1. ScGe2SbTe5 (space group No. 156), S_Te (next to 3 Ge and 3 Sc), 1 in 20: PBE0 calculated largest gap near E_F 1.208 eV, calculated E_LUMO − E_HOMO 1.208 eV
2. Li3PS4 (space group I-42m), (100) surface, 8.3 Å film: PET-MAD-S 1.6 (machine-learned potential) γ_surf 0.6 J m-2
3. KMnFeAs2 (space group Cmme): GGA-PBEsol formation energy from the elements -0.3 eV atom⁻¹
4. MgZrO3 (space group R-3): GGA-PBE static k value 17
5. WSSe (space group No. 6): HSE06@PBE calculated largest gap near E_F 1.281 eV, calculated E_LUMO − E_HOMO 1.281 eV; vs lab value: WSSe (P3m1): optical gap = 1.84 eV (film, 1 layer, photoluminescence band centre)
6. SnPtS2Se2 (space group No. 6): PBE+D3(BJ) (remark: doubtful: the gap is so narrow that the bands may be inverted) electron band mass 0.66 mₑ
7. GeSi3O8 (space group No. 5), V_Si[0] (site 2 of 2), 24-atom cell: GGA-PBE mean outward NN displacement Δr around the defect -0.193 Å, maximum change in position of a host atom 0.819 Å
8. HfTiSi4 (space group Amm2): GGA-PBEsol volume 15 Å3/atom